Simulation summary

crystal  space group  system  observed  method  remark  result
YLu3Zn2In2  I4mm  -  -  HSE06  -  DOS near E_F (about ±0.4 eV) 0.477 states/eV per atom; shear modulus (VRH average) 37.72 GPa; polycrystalline Young's modulus (Hill) 94.64 GPa; Γ-point frequency of the computational cell's topmost phonon branch 172.1 1/cm; energy of mixing ΔE_mix (reference states: Y2ZnIn and Lu2ZnIn, both in space group P4/mmm) -0.077 meV atom⁻¹; Poisson's ratio (Hill) 0.254
ordered Hg0.8Zn0.2S  I-4m2  +0.5% uniaxial strain along [100]  -  HSE06  -  calculated bandgap 0.75 eV
SrHg  Pm-3m  -  volume = 30.93 Å³/atom (diffraction)  LDA  -  atomic volume 28.8 Å³ per atom
TaS2  R-3m  -1.6% uniaxial strain along [1-100]  -  r2SCAN+D3(BJ)  -  DOS near E_F (about ±0.2 eV) 0.484 states/eV per atom; ⟨v_F⟩ 5.470 10⁵ m/s; E_strain 2.576 meV atom⁻¹; uniaxial stress (+ tensile, − compressive) -2.701 GPa
BaAl2AgGe  I4mm  -  -  BEEF-vdW  -  DOS near E_F (about ±0.2 eV) 0.266 states/eV per atom
CdAg2GeTe2Se2  C2  +1.5% biaxial strain in the (100) plane, other dimensions held  -  PET-OMAD-S (machine-learned potential)  without LO-TO splitting  top zone-centre optical mode 236 1/cm
Cu3AsS4  P-43m  +1.6% biaxial strain in the (001) plane  -  HSE06  without LO-TO splitting  top zone-centre optical mode 350 1/cm
BeK2GeTe4  I-4  +1% biaxial strain in the (001) plane  -  r2SCAN  -  calculated bandgap 1.17 eV
BiLaO4  I41/a  -  -  SevenNet-l3i5 (machine-learned potential)  -  formation energy -1.98 eV per atom
rock-salt ZrC  -  +1% uniaxial strain along [111]  -  HSE06  -  lowest q = 0 optical phonon frequency ν_opt (minus sign if imaginary) 396.8 1/cm
ordered In0.75Ga0.25Se0.5S0.5  R3m  at 6 GPa  -  LDA  -  lowest q = 0 optical phonon frequency ν_opt (minus sign if imaginary) 35.38 1/cm
ScCo2Zr  Fm-3m  -  -  HSE06  without LO-TO splitting  top zone-centre optical mode 252 1/cm
ordered In0.5Ga0.5S0.5Se0.5  Cm  -2.25% biaxial strain in the (001) plane, other dimensions held  -  rev-vdW-DF2  -  E_strain 10.98 meV atom⁻¹; average in-plane normal stress (+ tensile, − compressive) -3.242 GPa
NaScOsH6  F-43m  -  -  r2SCAN+rVV10+SOC  -  formation energy -0.50 eV per atom
ZnZrSc  P4/nmm  -  -  r2SCAN  -  bulk resistivity × MFP, c direction 29.59 10⁻¹⁶ Ω m²
GaZn2Ni6Hf3  Immm  -  -  r2SCAN+rVV10  doubtful: it includes the strain energy of another functional's geometry  formation energy -0.49 eV per atom